Computed values

According to r2SCAN+rVV10, RbAsCl6 in R-3m has an atomic volume of 27 Å3/atom. According to DFT-r2SCAN, LiInS2 in Cm has a density ρ of 3.39 g/cm3, an energy relative to the most stable decomposition products of 14 meV per atom and an E_coh of 3.59 eV atom⁻¹. In the lab, LiInS2 (orthorhombic, Pna21) shows a density of 3.54 g/cm³. According to DFT-r2SCAN, B2 AuCd has an atomic volume of 19 Å3/atom. As measured, it has a volume of 18.30 Å³/atom (diffraction). At the DFT-PBE level, Ba2Mn3O8 in C2/m shows a density ρ of 5.25 g/cm3, an energy relative to the most stable decomposition products of 74 meV per atom and an E_coh of 5.22 eV atom⁻¹. According to r2SCAN+U, TlNb2MoF6 in R-3m has an E_f of -2.0 eV atom⁻¹. According to DFT-PBE, rhenium(VI) oxide in #182 has a net spin moment of 0.0 μB per atom. According to DFT-r2SCAN, TiFeOsSi in #216 has an atomic volume of 13 Å3/atom. According to HSE06+D3, TlLuO₂ in #166 has a calculated smallest direct gap of 2.60 eV, a calculated fundamental gap including spin–orbit effects of 2.37 eV, a density ρ of 10.61 g/cm3 and an energy relative to the most stable decomposition products of 46 meV per atom. At the r2SCANh level, cadmium thiogallate (CdGa₂S₄) shows a calculated smallest direct gap of 3.36 eV, a density ρ of 3.96 g/cm3 and an energy relative to the most stable decomposition products of -31 meV per atom. Measurements on it find a smallest direct gap of 3.44 eV (optical absorption) and a density of 4.03 g/cm³ (defect chalcopyrite). According to optB86b-vdW, SbI₃Br₂Cl₆ in #2 has an E_f of -0.5 eV atom⁻¹. At the DFT-r2SCAN level, MgO₂H₂(O₂) in #14 shows an atomic volume of 8 Å3/atom. At the DFT-HSE06 level, RbTaS₃ in #62 shows a calculated band gap Eg of 1.9 eV.